Simulation summary

| Compound | Space group | System | Method | Remark | Result | experiment |
|---|---|---|---|---|---|---|
| Sn3Ge3Se5Te | #156 | neutral point defect Ge_Sn (site 2 of 3), 36-atom cell | HSE06 hybrid DFT | - | calculated widest DOS gap near the Fermi level EF 0.340 eV; calculated gap between the highest occupied and lowest unoccupied levels 0.340 eV | - |
| CuSiO3 | #51 | - | DSH | not the ground state; doubtful | calculated widest DOS gap near the Fermi level EF 6.437 eV | CuSiO3 (dehydrated dioptase, R-3): band gap 3.52 eV (powder, 300 K, UV-VIS reflectance) |
| α-As2Te3 | C2/m | - | r2SCAN meta-GGA | - | calculated widest DOS gap near the Fermi level EF 0.589 eV; calculated gap between the highest occupied and lowest unoccupied levels 0.589 eV | band gap 1.0 eV (monoclinic, 0 K) |
| Na2NiO2 | #36 | - | HSE06 hybrid DFT | - | calculated widest DOS gap near the Fermi level EF 3.820 eV; calculated gap between the highest occupied and lowest unoccupied levels 3.820 eV | - |
| K2B2ZrO6 | #166 | point defect Sr_K, 1 in 8 | r2SCAN meta-GGA | - | calculated widest DOS gap near the Fermi level EF 4.054 eV; calculated gap between the highest occupied and lowest unoccupied levels 0.000 eV | - |
| rhombohedral LaAlO3 | R-3c | Ta substituting for La, 1 in 8 | r2SCAN meta-GGA | - | calculated widest DOS gap near the Fermi level EF 3.351 eV; calculated gap between the highest occupied and lowest unoccupied levels 0.831 eV | undoped LaAlO3 (perovskite, R-3c): band gap 5.6 eV |
| LaH2Cl | - | neutral La vacancy in a sheet, 72-atom cell | DFT (PBEsol) | doubtful: the cell's symmetry or starting geometry may have kept it from a lower structure | calculated widest DOS gap near the Fermi level EF 0.913 eV; calculated gap between the highest occupied and lowest unoccupied levels 0.000 eV | - |
| Al5As2Sb3 | Cm | neutral Al vacancy (site 5 of 5), 70-atom cell | HSE06 hybrid DFT | - | calculated widest DOS gap near the Fermi level EF 0.901 eV; calculated gap between the highest occupied and lowest unoccupied levels 0.000 eV | - |
| AgGa2AsSe2 | #119 | - | r2SCAN+D3(BJ) | - | calculated widest DOS gap near the Fermi level EF 0.411 eV; calculated gap between the highest occupied and lowest unoccupied levels 0.411 eV | - |
| Cd4HgZnSe6 | #156 | - | r2SCANh | - | calculated widest DOS gap near the Fermi level EF 1.121 eV; calculated gap between the highest occupied and lowest unoccupied levels 1.121 eV | - |
| plumboselite (Pb3SeO5) | #36 | - | r2SCAN meta-GGA | - | calculated widest DOS gap near the Fermi level EF 3.040 eV; calculated gap between the highest occupied and lowest unoccupied levels 3.040 eV | - |
| In3AlP2Sb2 | #38 | neutral point defect P_Sb (next to 2 Al and 2 In), 32-atom cell | r2SCANh | - | calculated widest DOS gap near the Fermi level EF 0.820 eV; calculated gap between the highest occupied and lowest unoccupied levels 0.820 eV | - |
| pyrochlore Sc2Si2O7 | Fd-3m | Sn substituting for Sc, 1 in 8 | r2SCAN meta-GGA | - | calculated widest DOS gap near the Fermi level EF 2.618 eV; calculated gap between the highest occupied and lowest unoccupied levels 0.000 eV | - |
| MgCd2Te3 | Cm | neutral Cd vacancy (site 1 of 4), 36-atom cell | DD-RSH-CAM | doubtful: the k-mesh, or the interpolation on it, may be too coarse | calculated widest DOS gap near the Fermi level EF 1.649 eV; total spin magnetic moment of the cell 2 μB; largest local magnetic moment (spin contribution) 0.311 μB | - |
| wurtzite-derived Mg2PN3 | - | - | DD-r2SCANH | - | calculated widest DOS gap near the Fermi level EF 6.226 eV; calculated gap between the highest occupied and lowest unoccupied levels 6.226 eV | band gap 5.3 eV (powder, N K-edge X-ray emission and absorption spectroscopy) |
| In3AlAs3Sb | #25 | neutral point defect V_Sb, 32-atom cell | r2SCAN meta-GGA | - | calculated widest DOS gap near the Fermi level EF 0.912 eV; calculated gap between the highest occupied and lowest unoccupied levels 0.000 eV | - |